PBE+D3(BJ) gives a (100)-oriented surface of tetragonal lanthanum silver oxysulfide (space group P4/nmm) (12.3 Å slab) (remark: doubtful: it includes the strain energy of another functional's geometry) a surface energy of 1.12 J/m². optB88-vdW predicts that a (100)-oriented surface of monoclinic NbTa2C3 (space group C2/m) (13.3 Å slab) has a density of states within about 0.2 eV of the Fermi level of 0.259 states/eV per atom. PBE+D3(BJ) gives a sheet of GaS (space group R-3m) (4 layers) an electron affinity of 4.03 eV. WC predicts that a (11-20)-oriented surface of rhombohedral HgCdTe2 (space group R3m) (9.2 Å slab) (remark: doubtful: it includes the strain energy of another functional's geometry) has a surface energy of 0.27 J/m². DFT (PBEsol) predicts that orthorhombic Ni4GeSi (space group Pmn2_1) has a formation energy of -0.49 eV per atom. r2SCAN meta-GGA gives the (11-20) surface of AlBN2 (space group R3m) (7.1 Å film) a surface energy of 1.47 J/m². DFT (PBEsol) gives Al substituting for Si (site 1 of 8) in Sn3Si4 (space group R3m) (12.5% Al) a density of states within about 0.4 eV of the Fermi level of 0.220 states/eV per atom. DFT (PBE) gives Ti4O5 (space group I4/m) a volume of 10.2 Å³ per atom. r2SCAN meta-GGA gives a 2D sheet of orthorhombic SnTiSe4 (space group Pmn2_1) (1L nanosheet) (remark: doubtful: it includes the strain energy of another functional's geometry) a formation energy of -0.77 eV per atom. r2SCAN meta-GGA predicts that a (001) film of OsSe2 (about 9 Å thick, with Te for the outermost Se) has an ionization energy of 4.68 eV. HSE06 hybrid DFT gives a 2D sheet of monoclinic InBi2SbTe6 (space group Cm) (2-layer) a theoretical band gap of 0.68 eV. SevenNet-l3i5 (machine-learned potential) gives an O-for-N substitution (ON) in trigonal tantalum(III) nitride (space group P-3m1) (doped at 1 in 18, biaxially strained by -1.5% in the (0001) plane) a substitution energy of -0.74 eV. DFT-LDA gives DyLaCdZn (space group F-43m) a magnetic moment of 1.18 μB per atom. DFT (PBE) predicts that a (001)-oriented surface of MnP-type nickel monosilicide (8.4 Å slab) has a mean distance to the nearest neighbour of 2.284 Å, a distance between the film's outermost nuclei of 7.176 Å and a shortest distance between two atoms of 2.262 Å. DFT (PBE) gives cubic AgCo3 (space group Pm-3m) a density of 9.354 g/cm³, a mean distance to the nearest neighbour of 2.614 Å, a lattice constant a of 3.697 Å, a mean distance from Ag to its 12 nearest neighbours of 2.614 Å and a mean distance from Co to its 12 nearest neighbours of 2.614 Å. MACE-MPA-0 (machine-learned potential) predicts that tetragonal CoFeB2 (space group I-4m2) has a lowest optical phonon at the zone centre (negative if imaginary) of 174.3 cm⁻¹. DFT (PBEsol) gives Bi substituting for Te in In2CTe (space group R3m) (1 in 7) a lattice constant a of 3.926 Å, a lattice constant c of 21.90 Å, a mean distance from the doped site to its 4 nearest neighbours of 2.885 Å and a change in volume per atom of -0.086 %. r2SCAN meta-GGA gives orthorhombic SnSi2O6 (space group C222) a theoretical band gap of 3.99 eV. r2SCAN+rVV10 gives Ta2N (space group P-31m) (remark: doubtful: it includes the strain energy of another functional's geometry) a formation energy of -1.08 eV per atom. Experiment gives it a formation enthalpy of -270.7 kJ/mol, or -0.9352 eV/atom (298.15 K, combustion bomb calorimetry). BLYP predicts that a neutral C interstitial in hexagonal Ta5Si3 (space group P63/mcm) (32-atom cell) has a density of states within about 0.4 eV of the Fermi level of 0.470 states/eV per atom. r2SCAN+rVV10 gives a (11-20)-oriented surface of hexagonal aluminium monoxycarbide (space group P-6m2) (3.5 Å slab) an ionization energy of 5.70 eV. DFT (PBEsol) gives a (110)-oriented surface of zinc-blende aluminium antimonide (8.7 Å slab) an ionization energy of 4.89 eV. Experimentally, the (110) surface of AlSb (F-43m) has an ionisation energy of 5.22 eV ((110) face). r2SCAN meta-GGA predicts that monoclinic AlB3Sb2As2 (space group Pm) has a mean distance from B to its 4 nearest neighbours of 2.251 Å and a mean distance from Al to its 4 nearest neighbours of 2.430 Å. DFT (PBEsol) gives Co substituting for Pd in PdGa5 (space group I4/mcm) (1 in 4) (remark: doubtful) a density of states within about 0.4 eV of the Fermi level of 0.272 states/eV per atom.